According to DFT-HSE06, RaAs₂O₆ (space group No. 162) (uniaxial strain ε = +2.4% along [11̄00]) has a mean atomic volume of 14.1 Å3/atom.
Experimentally, SrO (Fm-3m) has a volume of 17.19 Å³/atom (298 K, diffraction). At the PET-OMat-S (machine-learned potential) level, rock-salt SrO shows a mean atomic volume of 17.6 Å3/atom.
At the PET-OMat-S (machine-learned potential) level, Mg3Sn2S2Te3 (space group R3m) shows a mean atomic volume of 25.7 Å3/atom.
When C6H10N2O4 (Ibam) at ambient pressure is measured, the volume is 8.17 Å³/atom (293 K, diffraction). At the HSE06+D3 level, C₆H₁₀N₂O₄ (space group No. 72) (P = 6 GPa) shows a mean atomic volume of 6.9 Å3/atom.
According to PET-MAD-S 1.6 (machine-learned potential), LuCaLiF₆ (space group No. 143) has a mean atomic volume of 11.1 Å3/atom.
At the DFT-PBEsol level, Ga₂MgSSe₃ (space group No. 1) shows a mean atomic volume of 24.3 Å3/atom.
Experimentally, RuV (Pm-3m) at ambient pressure has a volume of 13.37 Å³/atom (diffraction). According to BLYP, CsCl-type RuV (P = 12 GPa) has a mean atomic volume of 13.5 Å3/atom.
At the DFT-r2SCAN level, NaBaHgBi (space group F-43m) (+1% biaxial strain in the (111) plane) shows a mean atomic volume of 34.0 Å3/atom.
According to DFT-r2SCAN, Cu₄P₆N₁₂O (space group No. 217) has a mean atomic volume of 11.1 Å3/atom.
According to r2SCAN+SOC, Bi₂ZnZr₆ (space group No. 189) has a mean atomic volume of 22.7 Å3/atom.
At the PET-OMAD-S (machine-learned potential) level, ordered BaAl₀.₅Ga₀.₅SnH (space group No. 156) shows a mean atomic volume of 23.3 Å3/atom.
Experimentally, C8H12O4 (P-1) has a volume of 8.83 Å³/atom (296 K, diffraction). At the vdW-DF-cx level, C₈H₁₂O₄ (space group No. 2) shows a mean atomic volume of 8.1 Å3/atom.
At the DFT-PBEsol level, CsBH2F2 (space group P-4m2) (Pmm2 order with 0% unlike pairs) shows a mean atomic volume of 17.5 Å3/atom.
According to DFT-r2SCAN, ZrPdF₆ (space group No. 148) (P = 4.5 GPa) has a mean atomic volume of 13.1 Å3/atom.
At the DFT-r2SCAN level, Ba3FeSn2O9 (space group P-3m1) shows a mean atomic volume of 13.5 Å3/atom.
According to DFT-r2SCAN, Al₄NiPt₂Ru (space group No. 65) has a mean atomic volume of 13.4 Å3/atom.
According to MS1, VFeCoGa (space group F-43m) has a mean atomic volume of 11.5 Å3/atom.
According to r2SCAN+rVV10, PbSn₃Co₂ (space group No. 42) has a mean atomic volume of 18.4 Å3/atom.
According to DFT-HSE06, ordered Ta₀.₅Nb₀.₅W₀.₅Mo₀.₅ (space group No. 216) (uniaxial strain ε = +1.5% along [001]) has a mean atomic volume of 16.7 Å3/atom.
According to DFT-PBEsol, HfVCoSi2 (space group I-4m2) has a mean atomic volume of 15.1 Å3/atom.
At the DFT-r2SCAN level, CoFe₃Nb₂ (space group No. 166) shows a mean atomic volume of 13.6 Å3/atom.
At the DFT-PBEsol level, GaTi₂SmN (space group No. 123) (P = 3 GPa) shows a mean atomic volume of 15.9 Å3/atom.
According to PET-OMat-S (machine-learned potential), ordered Sr₁.₅Ca₁.₅Zn (space group No. 25) has a mean atomic volume of 37.5 Å3/atom.
At the DFT-r2SCAN level, In4NP2Sb (space group P3m1) shows a mean atomic volume of 25.1 Å3/atom.